Simulation summary

CdNa2SiO4 (C222_1) by r²SCAN => conduction-band effective mass 0.45 m0
W2SSe3, sheet by LDA (remark: doubtful) => CBM depth below vacuum 4.12 eV
Cs3AuSe (P63/mmc), on the lattice of Cs3AuS by r²SCAN => mean nearest-neighbour distance 3.488 Å, mean Se-site bond distance (CN = 6) 3.320 Å
ordered Ge0.2Si0.8C (I-4m2), +1.2% uniaxial strain along [110] by GFN1-xTB (tight binding) => atomic volume 11.5 Å³/atom
AuAg9In2 (Cmmm) by LAK => mean density of states in a window of roughly ±0.4 eV centred on EF 0.294 states/eV per atom
GaSnTe2 (gallium tin telluride) (P4/mmm) by LDA (remark: doubtful: it includes the strain energy of another functional's geometry) => formation energy from the elements -0.18 eV/atom
ordered Cd0.75Hg0.25Te (Pm), +3% uniaxial strain along [010] by GGA-PBE => atomic volume 36.5 Å³/atom
fcc elemental barium by PBEsol+D3(BJ) => atomic volume 51.7 Å³/atom [measured: Ba (Im-3m): volume 63.44 Å³/atom (300 K, diffraction)]
Ba2TiPbO6 (barium titanium lead oxide) (Amm2) by r²SCAN => formation energy from the elements -2.65 eV/atom
intermetallic Sn5Bi3 (R3m) by GGA-PBE => mean density of states in a window of roughly ±0.2 eV centred on EF 0.499 states/eV per atom
ordered Cs0.5Na0.5F (R-3m), +1.5% biaxial strain in the (0001) plane, other dimensions held by GGA-PBE => mean nearest-neighbour distance 2.660 Å, shortest Cs nearest-neighbour distance 2.963 Å, longest Cs bond length in the first coordination shell 2.963 Å
Pb3HfF10 (Pmmm) by BLYP => conduction-band effective mass 0.47 m0
NaLaHf2O6 (sodium lanthanum hafnium oxide) (Pmm2) by GGA-PBEsol (remark: doubtful) => hole effective mass mh* harmonically averaged over directions 1.786 m0
MgCdF4 (Cmmm) by GGA-PBEsol (remark: without LO-TO splitting) => ω_max(Γ) 483 1/cm
ordered Ti0.5Zr0.5O2 (R-3m) by PW91 => atomic volume 10.3 Å³/atom
ordered W0.5Mo0.5 (I4_1/amd) by PBE+rVV10L (remark: doubtful: it includes the strain energy of another functional's geometry) => formation energy from the elements 0.01 eV/atom